Calculated properties

formula; symmetry; method; remark; result; lab value
ZnSe; Fm-3m; PET-OMat-S (machine-learned potential); -; energy relative to zinc blende 309.7 meV per atom; -
ZnSiN2; R3m; PBE+D3(BJ); without LO-TO splitting; maximum zone-center phonon frequency (no LO-TO splitting) 1005 cm⁻¹; -
B2 HfRu; Pm-3m; r2SCAN meta-GGA; -; cell volume per atom 16.9 Å³ per atom; volume 16.90 Å³/atom (diffraction)
Cd2HgSe3; I-4m2; DFT (PBEsol); without LO-TO splitting; maximum zone-center phonon frequency (no LO-TO splitting) 183 cm⁻¹; -